First-principles data

formula	symmetry	case	experiment	method	remark	result
AlInO3	No. 194	-	-	PBE0@PBE	-	calculated VBM–CBM gap 4.73 eV
TaWAs4	No. 8	neutral As_W defect, 36-site supercell, all Δμ = 0 relative to the elemental phases	-	MACE-MPA-0 (machine-learned potential)	-	energy of formation 2.02 eV
WSn3O8	No. 47	-	-	PBEsol	-	a-axis length 3.174 Å; length of lattice vector b 6.755 Å; c-axis length 6.855 Å
tantalum disilicide (TaSi2)	-	thin (001)-oriented layer, ~8 Å thick	-	MS2	-	E_vac − E_F 4.15 eV
TiW2CN2	No. 187	(11-20)-oriented surface, t_film = 4.3 Å	-	PBEsol	-	E_vac − E_F 4.23 eV
Ta6S6AsSe5	No. 8	dopants on mutually distant sites	-	rev-vdW-DF2	-	DOS within ~0.4 eV of E_F 0.670 states/eV per atom
rock-salt CsCl	Fm-3m	(110) surface, 7.5 Å film	-	PBE	-	E_vac − E_CBM 1.44 eV
GeIn2Te4	No. 160	2D form, layer count 1	-	r2SCAN+rVV10	-	average nearest-neighbor distance ⟨d_NN⟩ 2.887 Å; height difference Δz between the highest and lowest atoms 10.59 Å; a-axis length 4.193 Å
zinc blende aluminium nitride	-	Se_N defect, sublattice concentration 1/27	-	PBEsol	-	a-axis length 4.420 Å; average distance from the dopant site to its 4 nearest neighbors 2.272 Å; relative change in volume per atom 2.930 %
La5YO9	No. 156	neutral Va_O defect (site 2 of 9), 45 atoms per supercell	-	PBE	-	calculated width of the largest electronic gap close to E_F 3.001 eV; calculated energy gap between occupied and unoccupied states 0.487 eV
RuNbO4	No. 65	(1 0 0)-oriented surface, t_film = 6.5 Å	-	PBEsol	-	E_vac − E_F 5.06 eV
Sc2O3	R-3c	N substituting for O, 1 in 24	-	PBE	-	substitution energy E_sub 5.53 eV
GeSn2N4	P21/m	-	-	PET-OMat-S (machine-learned potential)	-	average volume per atom 15.6 Å3/atom
ordered Zr0.5Ti0.5Si	No. 11	(0 1 0)-oriented surface, t_film = 7.4 Å	-	PW91	doubtful: it includes the strain energy of another functional's geometry	surface energy 1.79 J/m2
ordered MgSe0.25Te0.75	No. 8	(0 1 0)-oriented surface, t_film = 11.3 Å	-	HSEsol	-	E_vac − E_CBM 3.27 eV
ordered AgCl0.5Br0.5	No. 166	Pb_Ag defect, sublattice concentration 1/14	-	WC	doubtful: it includes the strain energy of another functional's geometry	substitution energy E_sub 0.06 eV
ordered Hg0.25Zn0.75S	No. 115	Cu_Hg defect, biaxially strained by +1.2% in the ordered crystal's own (001) plane, 1 out of 4	-	HSE06	-	calculated width of the largest electronic gap close to E_F 1.926 eV; calculated energy gap between occupied and unoccupied states 0.000 eV; largest local spin magnetic moment μ_spin 0.310 Bohr magnetons
TaSnS2	No. 194	neutral Va_Sn defect, 32 atoms per supercell	-	r2SCAN	-	DOS within ~0.4 eV of E_F 0.352 states/eV per atom
rock salt cadmium monosulfide	-	(0 0 1)-oriented surface, t_film = 16.2 Å	CdS (P63mc): ionisation energy 7.26 eV (photoemission)	PBE	-	IP 5.11 eV
KLi3Nb4O12	R3	-	-	LDA	doubtful: it includes the strain energy of another functional's geometry	ΔE_f -2.78 eV/atom
Sn4S5Se3	R3m	neutral S-on-Se antisite, 24-atom cell	undoped SnS1.25Se0.75 (alloy, P-3m1): optical gap 1.71 eV (300 K, piezoreflectance)	PBE0@PBE	-	calculated width of the largest electronic gap close to E_F 2.117 eV; calculated energy gap between occupied and unoccupied states 2.117 eV
iron trigallide (FeGa3)	No. 136	(0 0 1)-oriented surface, t_film = 9.9 Å	-	PBE	doubtful	calculated VBM–CBM gap 0.00 eV
rutile vanadium(IV) oxide	-	(0 0 1)-oriented surface, t_film = 7.1 Å	-	CHGNet 0.3.0 (machine-learned potential)	-	surface energy 0.93 J/m2
Ga2AlAs3	No. 156	(11-20)-oriented surface, t_film = 4.0 Å	-	r2SCAN+D3(BJ)	-	IP 5.62 eV